Relaxed structures from a DFT study of Pt on Sr's site in SrBi2Ta2O9 (Cmc21)

They can include metastable forms and reference structures, such as a clean host or a free molecule. Learned potentials proposed many of the starting structures, and made any amorphous part.

A periodic cell (Bi36O162PtSr17Ta36, charge -2), relaxed in r2SCAN:
252
Lattice="12.5713 8.3291 0 12.5713 -8.3291 0 0 0 -16.6749" pbc="T T T"
Bi 7.543 -1.197 -16.298
Bi 17.619 -1.205 -16.313
Bi 5.009 1.578 -16.286
Bi 20.152 1.579 -16.298
Bi 7.557 4.358 -16.302
Bi 17.597 4.352 -16.297
O 10.371 -2.535 -15.619
O 10.441 2.869 -15.556
O 14.656 -2.694 -15.526
O 2.122 0.031 -15.466
O 14.694 2.859 -15.527
O 23.09 -0.096 -15.362
O 10.875 0.101 -15.371
O 14.261 0.061 -15.397
O 10.865 5.592 -15.442
O 14.255 5.605 -15.41
O 14.279 -5.451 -15.339
O 10.751 -5.213 -15.145
O 6.296 -2.666 -15.106
O 18.852 -2.676 -15.108
O 6.267 0.108 -15.102
O 18.882 0.074 -15.085
O 6.286 2.889 -15.111
O 18.838 2.894 -15.082
O 12.549 -1.637 -14.091
O 8.613 -0.969 -14.077
O 16.513 -1.008 -14.112
O 21.19 1.735 -14.099
O 3.923 1.782 -14.113
O 12.572 3.921 -14.095
Ta 10.476 4.228 -14.069
O 8.613 4.557 -14.112
O 16.513 4.573 -14.114
O 12.541 -7.12 -13.961
Ta 14.626 -6.919 -14.047
Ta 10.465 -1.355 -14.004
Ta 14.67 -1.384 -14.027
Sr 12.566 1.415 -13.986
Ta 14.661 4.199 -14.023
Sr 12.537 6.999 -14.046
Ta 10.493 -6.883 -13.945
Sr 12.614 -4.147 -13.934
Bi 7.536 -4.336 -13.525
Bi 17.59 -4.339 -13.526
Bi 5.022 -1.553 -13.522
Bi 20.114 -1.552 -13.528
Bi 7.546 1.218 -13.521
Bi 17.614 1.215 -13.536
O 10.439 -2.885 -12.788
O 10.468 2.706 -12.768
O 14.686 -2.848 -12.733
O 2.093 -0.062 -12.727
O 22.993 -0.056 -12.699
O 14.681 2.707 -12.75
O 14.291 -5.603 -12.588
O 10.876 -0.056 -12.609
O 14.253 -0.054 -12.631
O 10.872 5.522 -12.641
O 14.25 5.51 -12.633
O 10.833 -5.647 -12.505
O 6.297 -2.862 -12.337
O 18.836 -2.86 -12.334
O 6.265 -0.081 -12.324
O 18.875 -0.086 -12.321
O 6.287 2.69 -12.33
O 18.844 2.685 -12.323
O 8.605 -4.52 -11.301
O 16.529 -4.53 -11.307
O 12.559 -3.908 -11.3
O 3.937 -1.773 -11.347
O 21.189 -1.787 -11.316
O 8.617 1.019 -11.348
O 16.516 1.001 -11.345
O 12.569 1.637 -11.307
Ta 14.657 6.942 -11.25
O 12.562 7.187 -11.299
Sr 12.58 -6.946 -11.191
Ta 10.455 -4.158 -11.209
Ta 14.677 -4.182 -11.227
Sr 12.57 -1.384 -11.199
Ta 23.038 -1.392 -11.238
Ta 10.467 1.401 -11.249
Ta 14.67 1.377 -11.248
Sr 12.558 4.163 -11.231
Bi 7.539 4.35 -10.752
Bi 7.543 -1.201 -10.742
Bi 17.598 -1.206 -10.746
Bi 5.027 1.571 -10.744
Bi 20.109 1.571 -10.739
Bi 17.601 4.345 -10.743
O 10.442 -2.652 -9.989
O 14.68 -2.693 -9.959
O 2.111 0.08 -9.958
O 23.022 0.103 -9.984
O 10.451 2.878 -9.986
O 14.688 2.853 -9.974
O 14.262 5.603 -9.856
O 10.859 -5.456 -9.796
O 14.264 -5.487 -9.825
O 10.858 0.078 -9.839
O 14.271 0.055 -9.847
O 10.874 5.614 -9.84
O 6.3 -2.675 -9.559
O 18.836 -2.683 -9.555
O 6.266 0.1 -9.553
O 18.872 0.095 -9.552
O 6.294 2.874 -9.547
O 18.838 2.872 -9.546
O 16.515 -1.011 -8.55
O 3.943 1.774 -8.554
O 8.62 4.548 -8.56
O 16.518 4.548 -8.565
O 12.569 -7.184 -8.529
O 12.563 -1.632 -8.539
Ta 14.667 -1.381 -8.453
O 8.614 -0.999 -8.545
Ta 23.037 1.391 -8.453
O 21.186 1.763 -8.544
O 12.571 3.913 -8.539
Ta 10.47 4.181 -8.459
Ta 14.666 4.18 -8.465
Ta 14.665 -6.928 -8.45
Sr 12.559 -4.153 -8.409
Ta 10.463 -1.377 -8.441
Sr 12.568 1.395 -8.443
Sr 12.57 6.947 -8.434
Bi 7.553 -4.35 -7.954
Bi 17.595 -4.347 -7.961
Bi 5.026 -1.573 -7.961
Bi 20.115 -1.573 -7.962
Bi 7.53 1.211 -7.954
Bi 17.607 1.209 -7.949
O 23.027 -0.143 -7.264
O 10.453 -2.872 -7.201
O 14.667 -2.859 -7.176
O 2.117 -0.084 -7.19
O 10.452 2.675 -7.215
O 14.683 2.694 -7.193
O 14.259 -5.613 -7.057
O 10.882 -0.062 -7.058
O 14.252 -0.06 -7.069
O 10.883 5.477 -7.067
O 14.268 5.499 -7.077
O 10.86 -5.64 -7.035
O 6.302 -2.877 -6.775
O 18.842 -2.881 -6.777
O 6.263 -0.103 -6.771
O 18.876 -0.108 -6.77
O 6.28 2.674 -6.763
O 18.856 2.67 -6.765
O 8.608 -4.552 -5.777
O 16.504 -4.561 -5.762
O 3.956 -1.775 -5.788
O 21.191 -1.797 -5.79
O 8.62 1.001 -5.781
O 16.516 0.993 -5.791
O 12.57 1.635 -5.752
Ta 14.654 -4.192 -5.659
O 12.556 -3.931 -5.741
Ta 2.11 -1.393 -5.674
Ta 10.47 1.376 -5.684
Ta 14.666 1.366 -5.68
Sr 12.579 4.153 -5.659
Ta 10.469 6.932 -5.679
O 12.572 7.17 -5.745
Sr 12.552 -6.961 -5.637
Ta 10.467 -4.217 -5.634
Sr 12.561 -1.41 -5.648
Bi 7.531 -1.212 -5.178
Bi 17.604 -1.224 -5.173
Bi 4.993 1.567 -5.153
Bi 20.151 1.551 -5.152
Bi 7.53 4.335 -5.176
Bi 17.62 4.323 -5.176
O 22.982 0.186 -4.585
O 10.443 -2.68 -4.426
O 14.68 -2.709 -4.399
O 2.108 0.069 -4.41
O 14.706 2.834 -4.414
O 10.449 2.868 -4.449
O 14.228 -5.512 -4.285
O 14.265 0.042 -4.29
O 10.871 0.066 -4.28
O 10.868 5.616 -4.285
O 14.303 5.577 -4.307
O 10.831 -5.494 -4.243
O 6.3 -2.685 -3.99
O 18.837 -2.696 -3.997
O 6.258 0.096 -3.986
O 18.867 0.097 -3.997
O 6.278 2.863 -3.973
O 18.867 2.86 -3.983
O 12.529 -7.25 -3.039
O 12.56 -1.635 -2.978
O 8.616 -0.989 -2.998
O 16.513 -1.021 -2.99
O 21.213 1.698 -2.971
O 3.896 1.786 -3.005
O 12.582 3.901 -3.007
O 8.628 4.549 -2.995
O 16.543 4.52 -3
Ta 10.465 -1.378 -2.9
Ta 14.663 -1.393 -2.884
Sr 12.573 1.386 -2.874
Ta 10.479 4.16 -2.902
Ta 14.688 4.162 -2.897
Sr 12.636 6.89 -2.902
Ta 14.612 -6.928 -2.846
Sr 12.532 -4.176 -2.849
Ta 23.059 1.236 -2.84
Bi 7.574 -4.343 -2.382
Bi 17.583 -4.327 -2.387
Bi 5.007 -1.578 -2.379
Bi 20.17 -1.565 -2.382
Bi 7.526 1.212 -2.406
Bi 17.625 1.214 -2.406
O 22.905 -0.622 -2.166
O 10.429 -2.879 -1.663
O 2.169 -0.13 -1.672
O 10.44 2.617 -1.696
O 14.648 -2.848 -1.609
O 14.695 2.672 -1.639
O 10.855 -5.6 -1.526
O 14.235 -5.58 -1.53
O 10.872 -0.089 -1.484
O 14.267 -0.055 -1.504
O 10.895 5.346 -1.453
O 14.305 5.459 -1.517
O 6.312 -2.865 -1.206
O 18.848 -2.873 -1.197
O 6.26 -0.097 -1.206
O 18.889 -0.088 -1.204
O 6.279 2.681 -1.206
O 18.849 2.698 -1.222
O 21.227 -1.757 -0.257
Ta 10.534 6.976 -0.272
O 12.576 7.077 -0.281
O 16.472 -4.565 -0.224
O 8.616 -4.516 -0.224
O 12.512 -3.87 -0.161
O 3.924 -1.791 -0.23
O 8.616 0.998 -0.213
O 16.523 0.999 -0.205
O 12.571 1.631 -0.198
Pt 10.709 -6.986 -0.07
Ta 14.607 -4.231 -0.11
Ta 10.475 -4.097 -0.063
Ta 2.061 -1.357 -0.124
Sr 12.579 -1.369 -0.082
Ta 10.467 1.379 -0.125
Ta 14.676 1.377 -0.117
Sr 12.593 4.158 -0.085

A periodic cell (Bi36O162PtSr17Ta36, charge -1, atomic moments summing to 0.9 μB), relaxed in r2SCAN:
252
Lattice="12.5713 8.3291 0 12.5713 -8.3291 0 0 0 -16.6749" pbc="T T T"
Bi 7.537 -1.218 -16.294
Bi 17.599 -1.208 -16.297
Bi 5.013 1.566 -16.281
Bi 20.136 1.574 -16.27
Bi 7.522 4.34 -16.303
Bi 17.609 4.341 -16.293
O 14.698 -2.659 -15.552
O 10.451 -2.693 -15.521
O 22.921 0.031 -15.46
O 2.217 0.082 -15.523
O 10.456 2.86 -15.522
O 14.685 2.868 -15.536
O 10.847 -5.461 -15.353
O 10.872 0.06 -15.397
O 14.26 0.069 -15.39
O 10.916 5.619 -15.435
O 14.261 5.641 -15.443
O 14.333 -5.408 -15.301
O 6.312 -2.689 -15.09
O 18.828 -2.686 -15.103
O 6.266 0.089 -15.094
O 18.871 0.093 -15.099
O 6.286 2.874 -15.098
O 18.854 2.867 -15.086
O 12.571 -1.639 -14.082
O 8.622 -0.992 -14.103
O 16.513 -0.991 -14.102
O 3.948 1.781 -14.076
O 21.21 1.797 -14.094
O 12.572 3.932 -14.105
O 8.636 4.577 -14.133
O 16.513 4.567 -14.117
O 12.579 -7.171 -14.009
Ta 10.508 -6.919 -14.047
Ta 14.65 -6.913 -14.03
Sr 12.561 -4.168 -13.976
Ta 10.468 -1.385 -14.02
Ta 14.667 -1.374 -14.012
Sr 12.568 1.409 -13.987
Ta 10.482 4.199 -14.026
Ta 14.662 4.208 -14.039
Sr 12.581 6.987 -14.027
Bi 17.58 -4.351 -13.512
Bi 7.56 -4.349 -13.516
Bi 5.03 -1.563 -13.523
Bi 20.106 -1.561 -13.522
Bi 7.538 1.211 -13.52
Bi 17.601 1.219 -13.521
O 2.123 -0.085 -12.753
O 14.677 2.716 -12.753
O 14.691 -2.861 -12.749
O 10.447 -2.848 -12.73
O 23.033 -0.055 -12.719
O 10.462 2.72 -12.744
O 10.865 -5.599 -12.605
O 14.283 -5.621 -12.581
O 14.26 -0.05 -12.621
O 10.878 -0.047 -12.627
O 10.886 5.52 -12.641
O 14.257 5.512 -12.637
O 6.302 -2.865 -12.318
O 18.836 -2.866 -12.324
O 6.27 -0.089 -12.319
O 18.866 -0.088 -12.321
O 6.298 2.688 -12.321
O 18.842 2.69 -12.32
O 8.617 -4.548 -11.307
O 16.522 -4.543 -11.31
O 12.571 -3.914 -11.299
O 3.945 -1.781 -11.328
O 21.196 -1.779 -11.339
O 8.623 1.007 -11.337
O 16.516 1.011 -11.338
O 12.569 1.641 -11.304
O 12.573 7.187 -11.296
Sr 12.565 -6.948 -11.22
Ta 10.47 -4.183 -11.231
Ta 14.669 -4.18 -11.229
Ta 2.097 -1.386 -11.247
Sr 12.568 -1.394 -11.205
Ta 23.044 -1.383 -11.249
Ta 10.472 1.38 -11.24
Ta 14.666 1.385 -11.24
Sr 12.571 4.169 -11.217
Bi 7.537 -1.213 -10.743
Bi 17.595 -1.208 -10.742
Bi 5.027 1.569 -10.741
Bi 20.109 1.57 -10.742
Bi 7.536 4.347 -10.745
Bi 17.6 4.349 -10.748
O 10.457 -2.698 -9.952
O 14.683 -2.69 -9.961
O 2.118 0.096 -9.98
O 10.452 2.854 -9.961
O 14.685 2.862 -9.965
O 23.024 0.074 -9.949
O 10.871 5.603 -9.852
O 10.879 -5.497 -9.832
O 14.262 -5.485 -9.82
O 10.869 0.057 -9.843
O 14.273 0.061 -9.841
O 14.269 5.612 -9.844
O 6.297 -2.681 -9.543
O 18.836 -2.68 -9.547
O 6.27 0.093 -9.544
O 18.863 0.097 -9.545
O 6.297 2.872 -9.541
O 18.837 2.871 -9.542
O 8.617 4.555 -8.552
O 12.569 -7.187 -8.521
Ta 10.47 -6.923 -8.453
Ta 14.666 -6.928 -8.455
O 12.57 -1.627 -8.523
O 8.621 -1.001 -8.541
O 16.517 -1.004 -8.541
O 3.945 1.775 -8.543
O 21.192 1.779 -8.547
O 12.569 3.925 -8.526
Ta 10.468 4.186 -8.458
Ta 14.668 4.182 -8.458
O 16.516 4.557 -8.544
Sr 12.573 -4.15 -8.418
Ta 10.47 -1.376 -8.448
Ta 14.667 -1.384 -8.441
Sr 12.569 1.401 -8.431
Sr 12.563 6.95 -8.441
Bi 7.533 -4.339 -7.965
Bi 17.59 -4.338 -7.965
Bi 5.025 -1.56 -7.961
Bi 20.103 -1.562 -7.962
Bi 7.538 1.21 -7.959
Bi 17.593 1.214 -7.961
O 10.466 -2.853 -7.168
O 14.674 -2.866 -7.176
O 2.11 -0.108 -7.221
O 23.023 -0.075 -7.181
O 10.457 2.704 -7.179
O 14.681 2.696 -7.186
O 10.876 -5.605 -7.061
O 14.261 -0.053 -7.055
O 10.877 -0.049 -7.06
O 10.869 5.506 -7.067
O 14.26 5.495 -7.056
O 14.267 -5.627 -7.04
O 6.293 -2.869 -6.767
O 18.836 -2.873 -6.769
O 6.259 -0.084 -6.76
O 18.861 -0.091 -6.766
O 6.289 2.682 -6.764
O 18.832 2.692 -6.763
O 8.621 -4.557 -5.77
O 16.519 -4.554 -5.771
O 3.942 -1.768 -5.769
O 21.182 -1.768 -5.775
O 8.617 1.01 -5.774
O 16.514 1.009 -5.769
Ta 10.47 -4.19 -5.66
O 12.572 -3.939 -5.724
Ta 23.029 -1.387 -5.674
Ta 10.467 1.377 -5.668
Ta 14.663 1.379 -5.669
O 12.568 1.641 -5.736
Sr 12.559 4.159 -5.656
Ta 14.666 6.933 -5.686
O 12.565 7.18 -5.738
Sr 12.569 -6.953 -5.64
Ta 14.663 -4.208 -5.638
Sr 12.569 -1.407 -5.645
Bi 7.531 -1.207 -5.166
Bi 17.59 -1.207 -5.179
Bi 5.027 1.586 -5.189
Bi 20.105 1.569 -5.179
Bi 7.531 4.347 -5.174
Bi 17.607 4.343 -5.177
O 2.106 0.147 -4.484
O 10.448 -2.71 -4.392
O 14.685 -2.691 -4.414
O 23.026 0.08 -4.406
O 10.446 2.853 -4.392
O 14.683 2.87 -4.405
O 10.875 -5.525 -4.285
O 10.871 0.049 -4.286
O 14.266 0.057 -4.276
O 10.853 5.6 -4.289
O 14.271 5.628 -4.271
O 14.292 -5.51 -4.233
O 6.306 -2.69 -3.991
O 18.841 -2.668 -3.994
O 6.254 0.101 -3.977
O 18.862 0.097 -3.985
O 6.289 2.876 -3.982
O 18.838 2.87 -3.979
O 12.57 -7.244 -2.979
O 12.566 -1.639 -2.966
O 8.616 -1 -2.992
O 16.512 -1.009 -2.99
O 21.181 1.767 -3.007
O 12.562 3.929 -2.98
O 8.613 4.554 -2.977
O 16.505 4.566 -2.961
Sr 12.569 -4.178 -2.858
Ta 10.464 -1.387 -2.881
Ta 14.665 -1.392 -2.888
Ta 2.138 1.285 -2.852
Sr 12.564 1.395 -2.875
Ta 23.018 1.398 -2.855
O 3.929 1.839 -2.931
Ta 10.46 4.184 -2.882
Ta 14.661 4.182 -2.887
Sr 12.528 6.899 -2.903
Bi 7.553 -4.335 -2.375
Bi 17.561 -4.335 -2.382
Bi 5.017 -1.558 -2.386
Bi 20.094 -1.556 -2.406
Bi 7.521 1.223 -2.391
Bi 17.606 1.221 -2.394
O 2.606 -0.41 -1.936
O 14.679 -2.906 -1.66
O 22.897 -0.138 -1.673
O 10.45 -2.837 -1.605
O 10.453 2.704 -1.619
O 14.675 2.684 -1.637
O 10.832 -5.569 -1.547
O 14.267 -0.073 -1.492
O 10.868 -0.042 -1.508
O 10.891 5.508 -1.495
O 14.208 5.48 -1.474
O 14.166 -5.682 -1.439
O 6.32 -2.876 -1.181
O 18.825 -2.86 -1.198
O 6.258 -0.079 -1.187
O 18.864 -0.095 -1.207
O 6.282 2.694 -1.199
O 18.855 2.676 -1.203
Pt 13.144 -7.366 -0.665
O 16.471 -4.579 -0.267
O 8.636 -4.562 -0.206
O 12.57 -3.87 -0.179
O 21.169 -1.791 -0.196
Ta 2.16 -1.359 -0.186
O 8.616 1.013 -0.21
O 16.515 1.008 -0.211
O 12.567 1.628 -0.191
O 12.565 7.35 -0.199
Ta 10.505 -4.22 -0.104
Ta 14.615 -4.183 -0.086
O 3.982 -1.828 -0.138
Sr 12.552 -1.382 -0.088
Ta 22.992 -1.359 -0.114
Ta 10.464 1.377 -0.113
Ta 14.667 1.376 -0.114
Sr 12.565 4.14 -0.093

A periodic cell (Bi36O162PtSr17Ta36, charge +1, atomic moments summing to 0.9 μB), relaxed in r2SCAN:
252
Lattice="12.5713 8.3291 0 12.5713 -8.3291 0 0 0 -16.6749" pbc="T T T"
Bi 7.536 -1.231 -16.307
Bi 17.588 -1.216 -16.287
Bi 5.003 1.555 -16.293
Bi 20.126 1.559 -16.264
Bi 7.523 4.322 -16.298
Bi 17.62 4.312 -16.282
O 1.869 0.253 -15.749
O 14.713 -2.623 -15.585
O 14.676 2.903 -15.567
O 10.479 -2.712 -15.489
O 10.463 2.843 -15.511
O 10.841 -5.483 -15.353
O 10.862 0.048 -15.396
O 22.951 0.008 -15.437
O 14.273 0.087 -15.361
O 10.932 5.605 -15.44
O 14.219 5.677 -15.371
O 14.312 -5.365 -15.268
O 6.325 -2.712 -15.094
O 18.812 -2.711 -15.088
O 6.271 0.079 -15.116
O 18.871 0.078 -15.089
O 6.274 2.857 -15.101
O 18.833 2.856 -15.085
O 3.907 1.659 -14.189
O 12.576 -1.636 -14.075
O 8.615 -1.011 -14.108
O 16.516 -1.006 -14.083
O 21.179 1.781 -14.106
O 12.578 3.905 -14.093
O 8.638 4.567 -14.139
O 16.49 4.564 -14.136
Ta 10.48 -6.925 -14.035
Ta 14.601 -6.902 -14.019
Sr 12.527 -4.166 -13.959
Ta 10.458 -1.388 -14.01
Ta 14.664 -1.381 -14.001
Sr 12.551 1.383 -13.977
Ta 10.482 4.187 -14.024
Ta 14.651 4.153 -13.993
Sr 12.53 6.993 -13.993
O 12.542 -7.153 -13.946
Bi 7.548 -4.349 -13.514
Bi 17.597 -4.336 -13.515
Bi 5.027 -1.565 -13.534
Bi 20.103 -1.569 -13.531
Bi 7.532 1.204 -13.533
Bi 17.591 1.199 -13.509
O 2.118 -0.169 -12.871
O 14.687 -2.901 -12.776
O 14.703 2.664 -12.767
O 10.443 -2.833 -12.696
O 22.999 -0.053 -12.688
O 10.459 2.725 -12.725
O 14.311 -5.662 -12.565
O 10.811 -5.59 -12.594
O 14.263 -0.08 -12.592
O 10.871 -0.045 -12.622
O 10.874 5.517 -12.637
O 14.247 5.464 -12.606
O 6.297 -2.87 -12.32
O 18.832 -2.883 -12.331
O 6.272 -0.101 -12.328
O 18.869 -0.099 -12.312
O 6.287 2.67 -12.335
O 18.834 2.681 -12.314
O 8.59 -4.529 -11.275
O 16.523 -4.545 -11.297
O 12.572 -3.944 -11.303
O 3.939 -1.774 -11.34
O 21.181 -1.796 -11.325
O 8.618 1.005 -11.329
O 16.511 0.988 -11.313
O 12.573 1.635 -11.301
Ta 14.661 6.935 -11.261
O 12.566 7.191 -11.304
Sr 12.535 -6.939 -11.2
Ta 10.443 -4.188 -11.219
Ta 14.672 -4.177 -11.219
Sr 12.542 -1.413 -11.201
Ta 23.025 -1.396 -11.238
Ta 10.465 1.37 -11.23
Ta 14.661 1.361 -11.227
Sr 12.547 4.161 -11.197
Bi 7.541 -1.225 -10.761
Bi 17.599 4.346 -10.751
Bi 17.594 -1.217 -10.742
Bi 5.027 1.558 -10.746
Bi 20.098 1.563 -10.741
Bi 7.548 4.339 -10.744
O 14.685 -2.67 -9.985
O 2.116 0.124 -10.03
O 14.688 2.869 -9.983
O 10.469 -2.719 -9.917
O 23.015 0.046 -9.913
O 10.456 2.837 -9.937
O 10.857 -5.512 -9.826
O 14.266 -5.472 -9.803
O 10.865 0.044 -9.837
O 14.255 0.066 -9.817
O 10.867 5.59 -9.847
O 14.279 5.626 -9.836
O 6.281 0.085 -9.551
O 6.304 2.861 -9.551
O 6.304 -2.689 -9.544
O 18.84 -2.691 -9.54
O 18.865 0.083 -9.537
O 18.832 2.866 -9.536
O 8.611 4.543 -8.553
O 12.569 -7.192 -8.508
Ta 14.673 -6.935 -8.463
O 12.573 -1.641 -8.508
Ta 14.661 -1.373 -8.459
O 8.622 -1.01 -8.53
O 16.509 -1.001 -8.543
O 3.952 1.765 -8.544
O 21.177 1.764 -8.524
O 12.572 3.938 -8.512
Ta 14.675 4.165 -8.47
O 16.519 4.558 -8.54
Sr 12.551 -4.165 -8.424
Ta 10.47 -1.387 -8.431
Sr 12.55 1.405 -8.421
Ta 23.023 1.398 -8.446
Ta 10.459 4.181 -8.448
Sr 12.555 6.941 -8.443
Bi 7.533 -4.342 -7.974
Bi 17.619 -4.334 -7.993
Bi 5.043 -1.563 -7.968
Bi 20.095 -1.554 -7.958
Bi 7.578 1.2 -8.004
Bi 17.585 1.21 -7.967
O 14.696 -2.893 -7.208
O 2.12 -0.118 -7.223
O 10.463 2.715 -7.153
O 14.685 2.676 -7.201
O 10.873 -5.599 -7.063
O 10.465 -2.845 -7.124
O 10.88 -0.044 -7.059
O 23.033 -0.044 -7.126
O 10.842 5.519 -7.059
O 14.275 -5.649 -7.029
O 14.261 -0.078 -7.042
O 14.281 5.474 -7.043
O 6.309 -2.862 -6.765
O 18.84 -2.867 -6.76
O 6.292 -0.069 -6.775
O 18.857 -0.085 -6.763
O 6.338 2.695 -6.799
O 18.822 2.698 -6.764
O 16.509 -4.584 -5.765
O 3.952 -1.745 -5.755
O 8.623 0.997 -5.768
O 16.515 0.998 -5.769
O 12.581 7.154 -5.758
Sr 12.546 -6.976 -5.711
O 8.634 -4.573 -5.74
Ta 14.672 -4.162 -5.701
O 12.588 -3.953 -5.732
O 21.186 -1.713 -5.719
Ta 10.473 1.368 -5.656
Ta 14.663 1.353 -5.677
O 12.575 1.631 -5.733
Sr 12.553 4.149 -5.657
Ta 10.466 6.935 -5.658
Ta 14.665 6.894 -5.708
Ta 10.477 -4.212 -5.643
Sr 12.554 -1.415 -5.631
Bi 5.106 1.566 -5.284
Bi 7.584 -1.205 -5.198
Bi 17.584 -1.212 -5.169
Bi 20.081 1.562 -5.205
Bi 7.55 4.349 -5.175
Bi 17.612 4.331 -5.194
O 10.477 -2.755 -4.351
O 14.699 -2.685 -4.442
O 2.051 0.127 -4.448
O 10.469 2.835 -4.366
O 14.689 2.872 -4.425
O 10.923 -5.577 -4.273
O 10.874 0.03 -4.288
O 14.276 0.056 -4.264
O 23.161 0.056 -4.336
O 10.863 5.579 -4.29
O 14.289 5.629 -4.256
O 14.25 -5.497 -4.213
O 6.322 -2.682 -3.995
O 18.842 -2.682 -3.979
O 6.274 0.063 -3.997
O 18.86 0.087 -3.977
O 6.326 2.86 -4.021
O 18.833 2.874 -3.989
O 12.577 -1.644 -2.959
O 8.624 -1.023 -3.015
O 16.516 -1.023 -2.982
Ta 2.217 1.408 -3.006
O 21.143 1.749 -3.005
O 4.011 1.759 -2.99
O 8.617 4.541 -2.976
O 16.521 4.541 -2.996
Ta 10.468 -1.397 -2.87
Ta 14.665 -1.41 -2.879
Sr 12.566 1.388 -2.867
O 12.588 3.949 -2.943
Ta 14.686 4.139 -2.919
Ta 10.46 4.181 -2.876
Sr 12.541 6.888 -2.912
Sr 12.543 -4.182 -2.821
Ta 22.962 1.392 -2.834
O 12.567 -7.244 -2.629
Bi 5.107 -1.538 -2.492
Bi 7.539 -4.339 -2.372
Bi 17.613 -4.314 -2.389
Bi 20.087 -1.544 -2.409
Bi 7.546 1.231 -2.406
Bi 17.593 1.213 -2.385
O 2.304 -0.218 -1.759
O 14.684 -2.962 -1.697
O 14.691 2.66 -1.655
O 10.455 -2.822 -1.57
O 22.807 -0.116 -1.625
O 10.471 2.713 -1.599
O 10.772 -5.562 -1.537
O 14.286 -0.101 -1.471
O 10.869 -0.04 -1.512
O 10.871 5.517 -1.492
O 14.261 -5.785 -1.377
O 14.302 5.472 -1.442
O 6.295 -2.859 -1.213
O 18.824 -2.859 -1.198
O 6.291 -0.103 -1.239
O 18.861 -0.095 -1.199
O 6.312 2.694 -1.22
O 18.84 2.684 -1.19
Pt 13.244 -7.456 -0.697
O 16.489 -4.572 -0.259
O 12.531 7.349 -0.305
O 8.611 -4.533 -0.172
O 12.584 -3.902 -0.203
O 8.614 1.011 -0.225
O 16.52 1.006 -0.194
O 12.574 1.61 -0.192
Ta 10.482 -4.228 -0.089
Ta 14.634 -4.172 -0.064
O 21.138 -1.803 -0.146
Sr 12.545 -1.392 -0.078
Ta 22.955 -1.376 -0.108
Ta 10.461 1.365 -0.111
Ta 14.667 1.368 -0.105
Sr 12.547 4.11 -0.104
Ta 14.754 6.826 -0.116
O 3.994 -1.722 -0.012
